In the lab, TiSi2 (Fddd) shows a work function of 3.95 eV.
Task: estimate the GGA-PBEsol result for C54 titanium disilicide (001) (Fddd) (4.3-Å-thick slab).
Answer: work function Φ 4.05 eV

Q: What does GGA-PBE give for the (001) surface of TiSiGe (P2/c) (9.0 Å film)?
A: The work function Φ is 4.60 eV.

Q: What does AM05 give for tetragonal germanium monoarsenide (100) (9.3-Å-thick slab)?
A: The work function Φ is 4.75 eV.

Task: estimate the GGA-PBEsol result for a (110) slab of AgSe (≈10 Å thick, Se → Te substitution at the outermost Se sites).
Answer: work function Φ 5.34 eV

Task: estimate the DFT-LDA result for CaGe (001) (Cmcm) (3.9-Å-thick slab).
Answer: work function Φ 3.11 eV

Task: estimate the GGA-PBE result for CaAl₂C₂ (110) (P2/m) (10.0-Å-thick slab).
Answer: work function Φ 3.31 eV

Q: What does GGA-PBE give for ZrMoP₂ (112̄0) (P6̄m2) (9.9-Å-thick slab)?
A: The work function Φ is 3.92 eV.

Task: estimate the DFT-LDA result for Nb₂CO (112̄0) (P6̄m2) (6.0-Å-thick slab).
Answer: work function Φ 3.87 eV

Task: estimate the GGA-PBEsol result for the (101) surface of CsMn2P2 (I4/mmm) (3.6 Å film).
Answer: work function Φ 3.89 eV

Task: estimate the GGA-PBE result for molybdenum monophosphide (112̄0) (P6̄m2) (4.9-Å-thick slab).
Answer: work function Φ 4.75 eV

Task: estimate the GGA-PBEsol result for Heusler Co₂MnSi (110) (Fm3̄m) (5.9-Å-thick slab).
Answer: work function Φ 4.84 eV

Measurements on CoSi2 (Fm-3m) find a work function of 4.4 eV (approximate mid-value of reported values).
Q: What does PW91 give for fluorite-type cobalt disilicide (110) (Fm3̄m) (15.0-Å-thick slab)?
A: The work function Φ is 4.94 eV.

Task: estimate the optB86b-vdW result for PdZnAl₄ (112̄0) (R3̄m) (8.3-Å-thick slab).
Answer: work function Φ 4.56 eV

Task: estimate the GGA-PBEsol result for TiNiGe (010) (Pnma) (7.4-Å-thick slab).
Answer: work function Φ 4.47 eV

Q: What does AM05 give for a (101) slab of copper(II) oxide (≈8 Å thick, O → Se substitution at the outermost O sites)?
A: The work function Φ is 5.08 eV.

Task: estimate the GGA-PBEsol result for Co₂GeSi (001) (P2₁) (9.0-Å-thick slab).
Answer: work function Φ 4.63 eV

In experiments on ZrAl3 (phase not stated), the work function is 3.31 eV (1400 K, approximate).
Task: estimate the r²SCAN result for tetragonal zirconium trialuminide (100) (4.0-Å-thick slab).
Answer: work function Φ 4.00 eV

Task: estimate the GGA-PBEsol result for rock-salt indium(III) nitride (001) (7.0-Å-thick slab) (remark: doubtful).
Answer: work function Φ 4.30 eV

Q: What does GGA-PBE give for titanium monosilicide (100) (Cmmm) (5.5-Å-thick slab)?
A: The work function Φ is 3.94 eV.

Task: estimate the WC result for NiAs-type nickel monotelluride (101̄0) (10.3-Å-thick slab).
Answer: work function Φ 4.59 eV

Q: What does GGA-PBEsol give for a (110) film of AlRu (about 8 Å thick, with Zr for the outermost Al)?
A: The work function Φ is 4.42 eV.

Task: estimate the DFT-LDA result for a (101̄0) slab of NiCdSn₂ (around 7 Å in thickness, indices relative to the ordered structure's axes, outermost Sn exchanged for Ge).
Answer: work function Φ 4.40 eV

Experiment gives Zr (P63/mmc) a work function of 4.05 eV (photoelectric measurement).
Q: What does GGA-PBEsol give for hexagonal close-packed zirconium (101̄0) (8.3-Å-thick slab)?
A: The work function Φ is 4.46 eV.

In the lab, HfSi2 (Cmcm) shows a work function of 4.51 eV (298 K).
Q: What does GGA-PBEsol give for ZrSi2-type hafnium disilicide (001) (7.3-Å-thick slab)?
A: The work function Φ is 4.35 eV.

Task: estimate the GGA-PBE result for the (001) surface of CoNiAl2 (P21) (9.1 Å film).
Answer: work function Φ 4.45 eV

Task: estimate the DFT-LDA result for Heusler MnFe₂Si (110) (5.8-Å-thick slab).
Answer: work function Φ 5.13 eV

Q: What does GGA-PBEsol give for TaRu₂Al (110) (P4/mmm) (6.6-Å-thick slab)?
A: The work function Φ is 4.93 eV.

Task: estimate the GGA-PBE result for the (100) surface of ε-Ti2N (P42/mnm) (12.4 Å film).
Answer: work function Φ 3.30 eV

Task: estimate the GGA-PBE result for a (001) slab of Co₂GaAs (around 9 Å in thickness, indices relative to the ordered structure's axes, outermost Co exchanged for Ni).
Answer: work function Φ 4.57 eV

Q: What does PBE+D3(BJ) give for an atomically thin sheet of ZrSeTe (P3m1) (N = 2 layers) (remark: doubtful)?
A: The work function Φ is 4.98 eV.

Q: What does r²SCAN give for HfTi₅N₆ (100) (C2/m) (19.4-Å-thick slab)?
A: The work function Φ is 2.73 eV.

Experiment gives TaC (Fm-3m) a work function of 3.93 eV (298 K).
Q: What does GGA-PBEsol give for B1 tantalum monocarbide (110) (11.1-Å-thick slab)?
A: The work function Φ is 4.19 eV.